compound	symmetry	system	functional	remark	result	experiment
Nb6O	C2/m, No. 12	-	r2SCAN+SOC	-	average DOS within approximately ±0.4 eV of the Fermi level 0.656 states/eV per atom	-
PoBiBr	P3m1	sheet, 1 layer	DFT-LDA	doubtful	EA 4.4 eV	-
La2Cu2O5	Pbam	(100) surface, 8.1 Å film	HSE06 hybrid DFT	-	electron work function 3.6 eV	-
Hg3Cs2Ge2S8	P-1, No. 2	-	GGA-PBEsol	-	a-axis length 6.584 Å; unit cell dimension b 7.797 Å; unit-cell edge length c 9.064 Å	a = 6.612 Å (on the paper's own axes)
Co11Ir	P-6m2, No. 187	-	AM05	-	average DOS within approximately ±0.4 eV of the Fermi level 1.053 states/eV per atom; degree of spin polarisation around E_F -36.21 %; largest on-site spin moment 1.610 μ_B	-
Rb4I7Cl	Amm2, No. 38	-	MACE-MPA-0 (machine-learned potential)	-	ΔH_f -1.2 eV atom⁻¹	-
AlB2-type hafnium diboride(10-11) slab	-	6.4 Å thick layer	r2SCAN meta-GGA	-	surface formation energy 3.0 J/m^2	-
MgBa2P2	Cmc2_1, No. 36	neutral V_{Ba} defect (9-fold site), supercell size: 30 atoms	HSE06 hybrid DFT	doubtful: the moment doesn't fit the electron count, so bands are partly filled on this k-mesh	computed maximum gap around the Fermi energy 1.313 eV; computed occupied-unoccupied gap 0.000 eV; net magnetic moment of the simulation cell (spin only) 1 μ_B; largest on-site spin moment 0.283 μ_B	-
CdAl8Mn3Si	P1, No. 1	dopants close together	r2SCAN meta-GGA	doubtful: the moment doesn't fit the electron count, so bands are partly filled on this k-mesh	net magnetic moment of the simulation cell (spin only) 10.7 μ_B; largest on-site spin moment 2.180 μ_B	-
Ga2Co2Ge	P-3m1, No. 164	Tl_{Ga} defect, 1 out of 12	GGA-PBEsol	-	energy of substitution 1.7 eV	-
VMgO3	Cmcm, No. 63	Co_{Mg} defect, 1 out of 6	HSE06 hybrid DFT	-	computed maximum gap around the Fermi energy 3.996 eV; computed occupied-unoccupied gap 3.996 eV; net magnetic moment of the simulation cell (spin only) 9 μ_B; largest on-site spin moment 2.635 μ_B	-
fergusonite lutetium niobate	C2/c, No. 15	Bi_{Nb} defect, 1 out of 4	GGA-PBEsol	-	energy of substitution 7.0 eV	-
gadolinium pyrogermanate	C2/m, No. 12	-	r2SCAN meta-GGA	-	magnetic moment per atom 1.3 Bohr magnetons per atom	-
Y5SbBi4	Immm	-	r2SCAN meta-GGA	-	average DOS within approximately ±0.2 eV of the Fermi level 0.115 states/eV per atom	-
SrNi4Sn2	I4/mcm	-	GGA-PBEsol	-	cell volume per atom 17 Å3/atom	-
Pd2Nb(1 1 0) slab	I4/mmm, No. 139	4.7 Å thick layer	r2SCAN+rVV10	-	electron work function 4.6 eV	-